Simulation summary

PET-OMat-S (machine-learned potential) gives Zr8FeCoZn2 (I4/mmm) an elastic stiffness c44 of 31.22 GPa, a polycrystalline Poisson's ratio ν (Hill average) of 0.356, an aggregate compressional wave velocity VP of 4.554 km s⁻¹, a speed of sound (shear waves, polycrystal) of 2.155 km s⁻¹ and a Debye temperature ΘD from the average sound velocity of 268.7 K.
LDA gives H4PtSr (Immm, No. 71) a V/N of 11.4 Å^3/atom.
r²SCAN gives AgCu5Ni2 (C2/m, No. 12) (uniaxial strain ∥ [001]: +2%) a lattice constant a of 16.74 Å, a cell length b of 2.560 Å, a cell length c of 4.504 Å, a theoretical density of 9.382 g cm⁻³, a mean distance to the closest neighbouring atom of 2.495 Å and a minimum first-shell distance around Cu of 2.464 Å.
r²SCAN predicts that Cl4FePd (I-4, No. 82) (AFM ↑↑↓↓) has a largest single-site spin moment (m_max) of 3.514 Bohr magnetons and a ΔE vs. the FM-start solution of 36.41 meV per Fe atom.
PBEsol gives Hf5Pd (Cmmm, No. 65) an electronic density of states near the Fermi level (within about 0.2 eV) of 1.173 states/eV per atom.
SevenNet-0 (machine-learned potential) predicts that CeOPPt (P4/nmm, No. 129) has an incompressibility of 113 GPa.
r²SCAN gives CoMoNi2Si5 (Imm2, No. 44) (ε_biax = +2% in the (100) plane, all other strains zero) a mean distance to the closest neighbouring atom of 2.342 Å, a minimum first-shell distance around Co of 2.311 Å and a longest Co bond length in the first coordination shell of 2.423 Å.
r²SCAN+D4 gives Ag9Au (P4/m, No. 83) (remark: doubtful: it includes the strain energy of another functional's geometry) an E_form of -0.03 eV atom⁻¹.
SevenNet-0 (machine-learned potential) gives BaPbMnZn2As2O2 (I4mm) a lowest Γ-point phonon frequency excluding acoustic modes (imaginary reported as negative) of -44.84 cm^-1.
TPSSh gives CuMnO2 (P-1, No. 2) (uniaxial strain ∥ [100]: +2%) a total magnetic moment per atom of 0.00 μB per atom.
N12 gives Ag3Au3CuIn5 (P3m1, No. 156) an electronic density of states near the Fermi level (within about 0.4 eV) of 0.381 states/eV per atom.
r²SCAN0 predicts that Mo3Te4 (R-3) (+0.8% biaxial strain in the (11-20) plane) has a V/N of 25.9 Å^3/atom. Experimentally, unstrained Mo3Te4 (R-3) has a volume of 24.94 Å³/atom (293 K, diffraction).
PBEsol gives Co8Nb3Pt (P3m1, No. 156) (12 GPa) a V/N of 11.5 Å^3/atom.
vdW-DF-cx gives F6LiNb (R-3, No. 148) (remark: doubtful: it relaxed to a cell whose proportions differ from the given one's by over 8%) a G_Hill of 16.22 GPa, a VRH-averaged elastic modulus E of 37.15 GPa, an elastic stiffness c11 of 34.48 GPa, an elastic stiffness c12 of -1.95 GPa and an elastic stiffness c13 of 13.18 GPa.
PBEsol predicts that HfIn4Rh6Ti (Amm2, No. 38) (+2% isotropic strain within the (001) plane) has an electronic density of states near the Fermi level (within about 0.4 eV) of 0.448 states/eV per atom, a strain energy Es of 8.251 meV atom⁻¹ and a direction-averaged in-plane stress σip (positive for tension) of 4.220 GPa.
PBEsol predicts that Zn5CdSnO8 (Immm) (remark: doubtful) has a direction-averaged hole mass mh (harmonic mean) of 0.735 m0.